Simulation summary

With PBEsol, we obtain for Nb2TiTa5 (Imm2) a computed energy gap of 0.0 eV. With r²SCAN+D4, we obtain for C7H7ClO4 (P-1) (remark: doubtful: it includes the strain energy of another functional's geometry) a ΔE_f of -0.6 eV atom⁻¹. Calculations on ZrPt4S7Se3 (P3m1) (biaxially strained by +1.6% in the (0001) plane) with MN12-SX yield a computed energy gap of 0.4 eV. Calculations on α-WSnO4 with r2SCAN yield a conduction-band effective mass of 2.64 m₀. Calculations on chalcopyrite AgAlS2 (I-42d) (+1% biaxial strain in the (100) plane) with PET-OMat-S+D3(BJ) (machine-learned potential) yield a volume per atom of 21 A^3/atom. Experiment gives unstrained AgAlS2 (I-42d) a volume of 20.80 Å³/atom (diffraction). With PBEsol, we obtain for nickel digermanide (NiGe2) (Fm-3m) a ΔE_f of -0.2 eV atom⁻¹. Calculations on Pb5CdSeTe5 (P3m1) with WC (remark: doubtful: it includes the strain energy of another functional's geometry) yield a ΔE_f of -0.4 eV atom⁻¹. With PBEsol, we obtain for ordered Mg0.875Cd0.125O (R-3m) (constrained to the Mg7ZnO8 lattice) a computed energy gap of 2.8 eV. With r2SCAN, we obtain for Au4ZrS4 (I-42m) a volume per atom of 23 A^3/atom. With LDA, we obtain for CsCl-type strontium telluride (pressure: 2 GPa) (remark: doubtful: the gap is so narrow that the bands may be inverted) a conduction-band effective mass of 0.35 m₀. With AM05, we obtain for Fe2NiZnC (P4/mmm) a total magnetic moment per atom of 0.6 μ_B/atom. With HSE06, we obtain for Fe6SiC2F6 (P-31m) (constrained to the Ti6SiC2F6 lattice) a computed energy gap of 0.0 eV. With HLE17, we obtain for Cs2GeI4 (I4/mmm) a hole effective mass m_h* harmonically averaged over directions of 0.197 m₀. Calculations on cobalt(II) pyrophosphate (Co2P2O7) (C2/m) (moments aligned ↑↑↓) with r2SCAN yield a highest spin magnetic moment among all atomic sites of 2.709 μB and a total energy relative to the calculation initialised with parallel magnetic moments of 330.3 meV per Co atom. Calculations on CsSn2Br5 (I4/mcm) (+3% axial strain in the [110] direction) with SCAN yield a computed direct gap E_g,dir of 2.768 eV. Experimentally, unstrained CsSn2Br5 (I4/mcm) has an optical gap of 3.3 eV (powder, diffuse reflectance). With MACE-MPA-0 (machine-learned potential), we obtain for MgLaPd4In2 (R-3m) (remark: without LO-TO splitting) a top zone-centre optical mode of 253 cm-1. Calculations on Y5ScZn6 (Immm) with r²SCAN+D3(BJ) yield a computed energy gap of 0.0 eV. With PBEsol, we obtain for Nb2Se3 (P21/m) (biaxially strained by +1.2% in the (100) plane) a volume per atom of 20 A^3/atom. When unstrained Nb2Se3 (P21/m) is measured, the volume is 20.02 Å³/atom (diffraction). Calculations on WRh2Al (P4/mmm) (-2% biaxial strain in the (100) plane) with SCAN yield an electronic density of states near the Fermi level (within about 0.2 eV) of 0.241 states/eV per atom, a mean carrier speed at the Fermi energy of 7.386 10⁵ m/s and an average in-plane stress (tensile positive) of -12.75 GPa. Calculations on Y4CdAuZn2 (Pmm2) (biaxially strained by +1.5% in the (100) plane) with SevenNet-0 (machine-learned potential) yield a strain-induced change in total energy of 2.461 meV/atom and an average in-plane stress (tensile positive) of 1.088 GPa. Calculations on NbRu5CoAl5 (I-4m2) with HSE06 yield an electronic density of states near the Fermi level (within about 0.4 eV) of 0.331 states/eV per atom. With PBEsol, we obtain for Fe3InSn2 (P6/mmm) (remark: not the ground state) a total magnetic moment per atom of 0.9 μ_B/atom. Calculations on Pt3Cu4 (R3m) (at 6 GPa) with r2SCAN yield a unit-cell parameter a of 2.676 Å, a c of 44.23 Å, a ρ_calc of 15.25 g/cm^3, an average nearest-neighbour interatomic distance of 2.553 Å, a shortest Cu–neighbor distance in the first coordination shell of 2.472 Å and a maximum distance from Cu to its first-shell neighbors of 2.676 Å. Calculations on TlFeSe2 (C2/m) (-2% axial strain in the [010] direction) with HSE06 (remark: not the ground state; doubtful: this method may have relaxed the cell to another structure than the given one) yield an electronic density of states near the Fermi level (within about 0.2 eV) of 0.170 states/eV per atom. Calculations on Ag2InGaSe4 (I-4) with SOGGA yield a computed energy gap of 1.2 eV. Measurements on AgGa0.5In0.5Se2 (alloy, I-42d) find a band gap of 1.4 eV (optical transmission edge). With PBEsol, we obtain for FeCo4Ni (P6/mmm) an electronic density of states near the Fermi level (within about 0.2 eV) of 0.877 states/eV per atom, a spin polarisation in the vicinity of the Fermi level of -59.10 %, a highest spin magnetic moment among all atomic sites of 2.518 μB, an orbital magnetic moment μ_L of the most magnetic species of 0.049 μB, a G_H of 86.10 GPa and a Young's modulus (Voigt–Reuss–Hill average) of 229.2 GPa. Calculations on AlAgF6 (R-3) (-3% uniaxial strain along [0001]) with r2SCAN (remark: doubtful: the average over energy may be far from the value at the Fermi level itself, and can even change the other way) yield an electronic density of states near the Fermi level (within about 0.2 eV) of 1.334 states/eV per atom. Calculations on TiNb3Co7Cu (R3m) with MACE-MPA-0 (machine-learned potential) yield a K_0 of 209 GPa. With PBEsol, we obtain for Ta3Zn (Pm-3n) (constrained to the Ta3Au lattice) a K_0 of 165 GPa. Calculations on Mg2RuH6 (Fm-3m) with r²SCAN-L (remark: doubtful) yield a hole effective mass m_h* harmonically averaged over directions of 7.267 m₀. With r²SCAN+rVV10, we obtain for NbSnPtS6 (R3) an electronic density of states near the Fermi level (within about 0.2 eV) of 0.414 states/eV per atom. Calculations on CaGe2O5 (P-1) (pressure: 3 GPa) with rigid-ion Morse (force field) yield a volume per atom of 11 A^3/atom. When CaGe2O5 (P-1) at ambient pressure is measured, the volume is 11.35 Å³/atom (diffraction).